HSE06@PBE predicts that low cristobalite (silica) (shear strain of +2.25% between the [110] and [001] directions) has a calculated E$_g$ (direct) of 7.390 eV. As measured, unstrained SiO2 (P42/mnm) has an optical gap of 8.75 eV (single crystal, 290 K, optical absorption threshold).